DFT results

In$_5$Ga$_2$P$_5$As$_2$ (space group R3m, #160)
functional: HSE
calculated smallest direct gap: 0.908 eV

Sc4ZrCu (space group P4/mmm)
functional: SevenNet-l3i5 (machine-learned potential)
bulk modulus K: 73 GPa

Li$_2$TiN$_2$ (lithium titanium nitride) (space group P$\bar{3}$m1, #164), constrained to the Li$_2$HfN$_2$ lattice
functional: GW (G₀W₀@PBE)
calculated smallest direct gap: 2.182 eV

TiAg2In (space group P4mm)
functional: PET-OMAD-S (machine-learned potential)
frequency of the lowest Γ-point optical mode (negative values denote imaginary frequencies): 81.31 cm^-1

Ca$_4$Sc$_6$O$_{13}$ (calcium scandium oxide) (space group I$\bar{4}$3m, #217)
functional: HSE12s
mean atomic volume: 17.8 Å^3/atom

Sr$_8$N$_4$Se (space group F$\bar{4}$3m, #216)
functional: PET-OMat-S (machine-learned potential)
mean atomic volume: 29.2 Å^3/atom

1T-TaSe$_2$
functional: vdW-DF3-opt2
mean atomic volume: 21.7 Å^3/atom
observed: TaSe2 (P63/mmc): volume 21.67 Å³/atom (diffraction)

ordered MoAs$_{1.75}$P$_{0.25}$ (space group P3m1, #156)
functional: GGA-PBEsol
transverse elastic wave velocity in the polycrystal: 2.841 km s⁻¹
θ$_D$ from the mean sound velocity: 359.2 K

Ru$_2$AlSi (ruthenium aluminum silicide) (space group Fm$\bar{3}$m, #225), +1% axial strain along [110] at fixed cross-section
functional: GGA-PBEsol
frequency of the lowest Γ-point optical mode (negative values denote imaginary frequencies): 183.3 cm^-1

Au$_2$NiIn intermetallic (space group I$\bar{4}$m2, #119)
functional: r²SCAN
electronic density of states near the Fermi level (within about 0.2 eV): 0.449 states/eV per atom
avg. Fermi velocity v$_F$: 7.051 10⁵ m/s
Drude plasma energy ħω_p averaged over directions: 6.408 eV
in-plane Drude plasma frequency: 5.693 eV
Drude plasma energy ħω_p along the c axis: 7.639 eV
orientationally averaged ρλ figure of merit: 9.930 10⁻¹⁶ Ω m²

PdF2-type MgF$_2$, pressurized to 4 GPa
functional: HSE06+BSE
binding energy E$_b$ of the lowest-energy direct exciton: 1.478 eV
optical gap (lowest bright exciton): 8.220 eV
BSE refractive index at 589 nm: 1.455
observed: MgF2 (P42/mnm) at ambient pressure: refractive index 1.35 (at 4300 nm, Irtran-1)

Au$_2$ZnGe (gold zinc germanide) (space group Fm$\bar{3}$m, #225)
functional: MACE-MPA-0 (machine-learned potential)
enthalpy of formation: 0.01 eV per atom

ordered In$_{0.25}$Ga$_{0.25}$Al$_{0.5}$Sb (space group Cm, #8)
functional: TASK
m$_h$* (harmonic average over directions): 0.158 m₀

Zr$_4$RuRh intermetallic (space group P4/mmm, #123)
functional: r²SCAN
mean atomic volume: 19.1 Å^3/atom

SnPbGe$_7$Si (space group Cm, #8)
functional: HSE
electronic density of states near the Fermi level (within about 0.4 eV): 0.031 states/eV per atom
energy of mixing ΔE$_{mix}$ (reference states: Sn$_2$Ge$_7$Si and Pb$_2$Ge$_7$Si, both in space group Cm): 1.287 meV per atom

LiH (lithium hydride) (space group R3m, #160), ε$_{biax}$ = -3% in the (0001) plane
functional: PET-MAD-S 1.6 (machine-learned potential)
elastic strain energy: 5.689 meV per atom
average in-plane stress (σ$_{xx}$ + σ$_{yy}$)/2 (tensile > 0): -3.992 GPa

BaTiP$_2$O$_8$ (space group P$\bar{3}$m1, #164)
functional: r²SCAN+D3(BJ)
frequency of the lowest Γ-point optical mode (negative values denote imaginary frequencies): -100.2 cm^-1
average high-frequency dielectric constant: 3.415
mean long-wavelength refractive index: 1.848
double refraction (n$_e$ − n$_o$): -0.061

AlAsSiS (space group P3m1)
functional: PBEsol+D3
conduction-band effective mass: 0.51 m₀

K2CaTe2 (space group Ibam)
functional: PET-OMAD-S+D3(BJ) (machine-learned potential)
frequency of the lowest Γ-point optical mode (negative values denote imaginary frequencies): 36.80 cm^-1

MgGeP$_2$ (space group I$\bar{4}$2d, #122)
functional: PBEsol+D3(BJ)
frequency of the lowest Γ-point optical mode (negative values denote imaginary frequencies): 92.16 cm^-1

ordered Ba$_{0.5}$Sr$_{0.5}$Cl$_2$ (space group P4/mmm, #123), 1/1 SL
functional: GGA-PBEsol
enthalpy of formation: -2.59 eV per atom

ordered TaMo$_{1.5}$W$_{0.5}$ (space group Cmmm, #65)
functional: HSE
calculated E$_{gap}$: 0.00 eV

Sr$_2$RuAuSi$_2$ (strontium ruthenium gold silicide) (space group P$\bar{4}$m2, #115)
functional: PET-MAD-S 1.6 (machine-learned potential)
remark: doubtful: it relaxed to a cell whose proportions differ from the given one's by over 8%
enthalpy of formation: -0.47 eV per atom

Pt7Sn (space group Fm-3m)
functional: PET-MAD-S 1.6 (machine-learned potential)
remark: without LO-TO splitting
highest optical phonon frequency at Γ: 190 cm^-1

LuInSe2 (space group R3m)
functional: PET-OMAD-S (machine-learned potential)
remark: without LO-TO splitting
highest optical phonon frequency at Γ: 160 cm^-1

HfW$_3$C$_2$As$_2$ (space group P3m1, #156)
functional: HSEsol+SOC
calculated E$_{gap}$: 0.00 eV

Ta$_3$In intermetallic (space group P4/mmm, #123)
functional: r²SCAN
remark: doubtful
in-plane Drude plasma frequency: 4.261 eV

TiCoGe (space group P-62m), +3.6% biaxial strain in the (0001) plane
functional: GGA-PBEsol
total magnetic moment per atom: 0.19 μ_B/atom

Zr$_3$Ti$_2$NbN$_6$ (zirconium titanium niobium nitride) (space group C2/m, #12)
functional: r²SCAN
enthalpy of formation: -1.76 eV per atom

ZrGe$_2$ (zirconium germanide) (space group Fddd, #70)
functional: OFR2
enthalpy of formation: -0.56 eV per atom

NaTiSe$_2$ (sodium titanium selenide) (space group I$\bar{4}$m2, #119)
functional: HSE
enthalpy of formation: -1.16 eV per atom

ordered GaP$_{0.5}$As$_{0.25}$Sb$_{0.25}$ (space group Pmm2, #25), constrained to the Al$_4$P$_2$AsSb lattice
functional: r²SCAN
conduction-band effective mass: 0.09 m₀